formula; symmetry; system; experiment; theory; remark; result
C22H18O2; P-1; pressurized to 1 GPa; -; r2SCAN+D3(BJ); doubtful; mean electron mass 7.03 m_e
Au4 Cu4 Ge1; I4/mmm; -; -; r2SCAN+SOC; -; energy of formation 0.05 eV/atom
Cl6 Co1 In1 Mg1; P312; -; -; HSE; -; computed smallest direct gap 1.793 eV
Al3 Hf2 Zr2; P6/mmm; -; -; LAK; doubtful: it includes the strain energy of another functional's geometry; energy of formation -0.45 eV/atom
HgCl2; Cmc21; -; HgCl2 (Pnma): volume = 27.37 Å³/atom (diffraction); PET-OMat-S+D3(BJ) (machine-learned potential); -; volume 28.9 Å³/atom
Cu1 S4 Zn3; P-43m; uniaxial [111] strain of +2%; -; r²SCAN; -; "density of states within about 0.2 eV of the Fermi level 0.622 states/eV per atom; energy relative to the unstrained cell 2.297 meV/atom; uniaxial stress, positive in tension 1.968 GPa"
Cu1 F6 Sb1; P-31c; -; -; SevenNet-l3i5 (machine-learned potential); doubtful: it includes the strain energy of another functional's geometry; energy of formation -2.04 eV/atom
Co5 Ta3; Cmmm; uniaxial [010] strain of -2.4%; -; GGA-PBEsol; -; volume 12.6 Å³/atom
Fe2Ni; P-3m1; -3% biaxial strain in the (11-20) plane, other dimensions held; -; GGA-PBEsol; -; "mean distance to the nearest neighbour 2.321 Å; shortest distance from Fe to its first shell of neighbours 2.310 Å; longest distance from Fe to its first shell of neighbours 2.426 Å"
In1 La2 Te1; R-3m; -; -; r²SCAN; -; "density 6.157 g/cm³; mean distance to the nearest neighbour 3.277 Å; lattice constant a 4.447 Å; lattice constant c 24.58 Å; mean distance from the In site to its 6 nearest neighbours 3.300 Å"
Ag1 Lu2 O6 Sc1; P-1; -; -; HSE; -; "computed smallest direct gap 2.513 eV; median energy of the optical transitions 8.197 eV"
As4 Cd3 Cu2 Mg2; P-3m1; -; -; r²SCAN; -; "reflectance at 589 nm 47.06 %; refractive index at 589 nm 3.841; extinction coefficient at 589 nm 2.364; refractive index at 193 nm 1.125; extinction coefficient at 193 nm 2.225"
Cd1 Co1 Rh1 Ti1; I-4m2; in the TiRhCoIn lattice; -; HSE; -; density of states within about 0.4 eV of the Fermi level 0.203 states/eV per atom
Re3 Ru1; Imm2; uniaxial [001] strain of -3.6%; -; r²SCAN; -; "longest distance from Re to its first shell of neighbours 2.780 Å; mean transverse strain 1.058 %"
Li2BrI; P4/mmm; -; -; LDA; -; energy of formation -1.64 eV/atom
S3 Te1 Zr5; Cm; -; -; SCAN; -; density of states within about 0.2 eV of the Fermi level 0.617 states/eV per atom
Fe2 La1 Si1; P6_3/mmc; -; -; r²SCAN; -; "lattice constant a 4.098 Å; lattice constant c 10.35 Å; density 6.151 g/cm³; mean distance to the nearest neighbour 2.498 Å"
Mg1 O4 Sr1; C2; (100)-plane biaxial strain: +0.5%; -; RS-DDH; -; "computed smallest direct gap 6.542 eV; median energy of the optical transitions 13.11 eV"
Ge1 Si2 Ta1 W2; Amm2; -; -; PET-OMAD-S (machine-learned potential); -; energy of formation 0.05 eV/atom
Cd5Sn3; P4/mmm; on the lattice of In5Sn3; -; HSE; doubtful: it relaxed to a cell whose proportions differ from the given one's by over 8%; computed band gap 0.00 eV
Al1 C2 Pb1 Ti4; P-6m2; -; -; LAK; -; volume 15.1 Å³/atom
F5 Na1 Pb2; I4/mmm; -; -; rev-vdW-DF2; without LO-TO splitting; top optical phonon 407 cm-1
Ca4H6BrCl; C2/m; +1.5% uniaxial strain along [010]; -; AM05; -; computed smallest direct gap 1.789 eV
Cu1 Ga2 Hf6; P-62m; -; -; PET-OMat-S (machine-learned potential); -; energy of formation -0.28 eV/atom
Ge1 S10 Sb6; R-3m; (0001)-plane biaxial strain: +1.5%; -; HSE; -; computed band gap 0.76 eV
Cu1 Sb3 Ti2; P-4m2; -; -; r²SCAN; -; bulk modulus 100 GPa
In; I4/mmm; -; -; GGA-PBEsol; -; "density of states within about 0.2 eV of the Fermi level 0.432 states/eV per atom; mean Fermi velocity 15.31 10⁵ m/s"
Pt3 Se6 Te2 V1; P3m1; -; -; LDA; -; "density of states within about 0.4 eV of the Fermi level 0.488 states/eV per atom; spin polarisation near the Fermi level 44.24 %; largest spin moment on one atom 1.548 μB"
Ta3Mo4; R3m; -; -; r²SCAN; -; "lattice constant a 4.528 Å; lattice constant c 19.59 Å; density 13.27 g/cm³; mean distance to the nearest neighbour 2.741 Å"
Ga1 Mn2 N1 Pd1; P4/mmm; -; -; HSE; not the ground state; net moment 1.48 μB/atom
Ba2 Sn1 Te3; C2/c; -; -; LDA; -; volume 37.9 Å³/atom
Cd3 S2 Sn3 Te4; Pm; -; -; HSE; -; computed band gap 0.00 eV